Experiment gives Eu3SiO5 (P4/ncc) a saturation moment per atom of 2.23 μB (0 K). We ran PBE on Eu3SiO5 (space group #140) and found that its maximum on-site magnetic moment is 6.80 μB, its saturation magnetic polarisation J_s is 1.92 T, its magnitude of the spin polarisation P at the Fermi energy is 100 % and its energetic preference for ferromagnetism over the lowest-lying alternative ordering is 9 meV per magnetic atom.
When ZnCuPt2 (space group #139) is calculated with r2SCAN+rVV10, the bulk modulus K is 215 GPa.
We ran r2SCAN on NiMnNa2H6 (space group #127) and found that its calculated minimum direct band gap is 1.07 eV.
We ran RPBE on Th7Ni3As14 (space group Imm2) (compare: mixture) and found that its V_RPBE is 22.52 Å³/atom and its formation energy computed using the RPBE functional is -0.914 eV per atom.
We ran r2SCAN, on the structure from r2SCAN+rVV10, of the electrons alone on Zr3Cu4Ba2S10 (space group #12) and found that its r2SCAN refractive index is 2.786 and its r2SCAN birefringence is 0.685.
As measured, CaSrSi4 (P-3m1) has a density of 2.93 g/cm³ (directly measured density). We ran r2SCAN on CaSrSi4 (space group #119) and found that its mass per unit volume is 3.07 g/cm3, its decomposition energy (negative if stable) is 24 meV per atom, its cohesive energy is 4.16 eV per atom and its density of states at the Fermi energy is 0.27 per eV per atom.
We ran r2SCAN disordered spins, mean field on KFeO2 (space group Pna21) (transition: Néel) and found that its Néel temperature in the mean-field approximation from disordered local moments is 1692 K.
We ran r2SCAN+rVV10 on TlScAlF7 (space group Pm) and found that its mass per unit volume is 4.95 g/cm3, its decomposition energy (negative if stable) is 22 meV per atom and its cohesive energy is 5.32 eV per atom.
We ran r2SCAN on Zn2PtY (space group #62) and found that its calculated electronic band gap is 0.00 eV.
When NiFeZr2Si2 (space group #189) is calculated with r2SCAN, the maximum on-site magnetic moment is 2.64 μB, the saturation magnetic polarisation J_s is 0.00 T, the magnitude of the spin polarisation P at the Fermi energy is 0.0 % and the energetic preference for ferromagnetism over the lowest-lying alternative ordering is -12 meV per magnetic atom.
As measured, ZnCaSi2O6 (C2/c) has a bulk modulus of 109.6 GPa (single crystal, high-pressure single-crystal X-ray diffraction). When petedunnite (ZnCaSi2O6) is calculated with r2SCAN, the bulk modulus K is 118 GPa.
When Sr2KCsCl6 (space group #146) is calculated with r2SCAN+rVV10, the volume is 33.9 Å³/atom.
We ran r2SCAN on Re3Be2Si4 (space group C2) and found that its net magnetization is 0.00 Bohr magnetons per atom.
We ran r2SCAN+rVV10 on Pb2KRbS3 (space group #9) and found that its formation energy from the elements is -0.95 eV per atom.
When VMg3O4 (space group #123) is calculated with r2SCAN, the mass per unit volume is 4.11 g/cm3, the decomposition energy (negative if stable) is 19 meV per atom and the cohesive energy is 5.42 eV per atom.
We ran r2SCAN+U on monoclinic perovskite MnBiO3 (space group #15) and found that its stabilisation energy of spiral magnetic order with respect to the lowest-energy collinear order is 0.0 meV per magnetic atom, its magnitude of the spin-spiral wave vector q is 0 ° per nm, its canting angle from collinear alignment of the spin spiral's closest spins that rotate relative to each other is 0.00 deg and its fraction of the spin-twist energy cost canceled by competing exchange interactions is 20 %.
In the lab, NaHF2 (R-3m) shows a volume of 11.98 Å³/atom (diffraction). When NaHF2 (space group R-3m) is calculated with HSE06, the volume is 12.0 Å³/atom.
As measured, CuB2O4 (I-42d) has a density of 3.859 g/cm³ (298 K). We ran r2SCAN on santarosaite (CuB2O4) and found that its mass per unit volume is 4.01 g/cm3, its decomposition energy (negative if stable) is -49 meV per atom and its cohesive energy is 6.04 eV per atom.
When Ga2MgAs2 (space group #166) is calculated with r2SCAN+rVV10, the net magnetization is 0.00 Bohr magnetons per atom.
We ran r2SCAN on cubic perovskite RuBaO3 (space group #221) and found that its elastic shear modulus is 100 GPa and its modulus of elasticity in tension is 252 GPa.
We ran r2SCAN+rVV10 on AlPO4-34 (space group R-3) and found that its net magnetization is 0.00 Bohr magnetons per atom.
When TlKO2 (space group #166) is calculated with AFQMC on cohesion (against r2SCAN), the cohesive energy correction ΔE_coh from AFQMC is 0.05 eV per atom.
When Ca2ZnAs2 (space group Cmc21) is calculated with r2SCAN, the net magnetization is 0.00 Bohr magnetons per atom.
We ran r2SCAN on Li2CO3 (space group #5) and found that its elastic shear modulus is 16.2 GPa and its modulus of elasticity in tension is 43 GPa.